Simulation summary

| Compound | Space group | System | experiment | Functional | Volume [Å³ per atom] |
|---|---|---|---|---|---|
| orthorhombic Pt$_3$CoFe$_2$ | Cmmm | under 10 GPa | - | PET-OMat-S (machine-learned potential) | 12.6 |
| orthorhombic Cd$_3$MgTe$_4$ | Fmm2 | - | - | hybrid DFT (HSE06) | 34.9 |
| cubic TiMnF$_6$ | Fm$\bar{3}$m | (111)-plane biaxial strain: -1% | - | PET-OMat-S (machine-learned potential) | 16.1 |
| tetragonal NbVO$_5$ | P4/nmm | -0.75% axial strain in the [100] direction | - | optB88-vdW | 13.4 |
| tetragonal Mg$_4$Sb$_2$N | I4/mmm | - | - | DFT-PBEsol | 19.2 |
| monoclinic CdTi$_2$I$_4$ | C2/m | (001)-plane biaxial strain: -0.8% | - | DFT (r2SCAN) | 35.1 |
| tetragonal CuNi$_2$Ru$_3$ | P4mm | (001)-plane biaxial strain: -2.25% | - | DFT (r2SCAN) | 12.2 |
| monoclinic Ru$_2$As$_3$P | Pm | (001)-plane biaxial strain: +1.2% | - | hybrid DFT (HSE06) | 16.2 |
| Ti4Se7Te | P3m1 | - | - | HSE06+D3(BJ) | 20.7 |
| triclinic C$_6$H$_2$B$_2$Cl$_2$O$_4$ | P$\bar{1}$ | - | volume = 13.04 Å³/atom (100 K, diffraction) | r2SCAN+D3(BJ) | 12.8 |
| tetragonal AlNi$_4$Nd$_2$Si$_3$ | P$\bar{4}$m2 | - | - | BEEF-vdW | 16.1 |
| tetragonal Mg$_2$Pb$_2$SSe$_3$ | P4mm | under 6 GPa | - | hybrid DFT (HSE06) | 22.5 |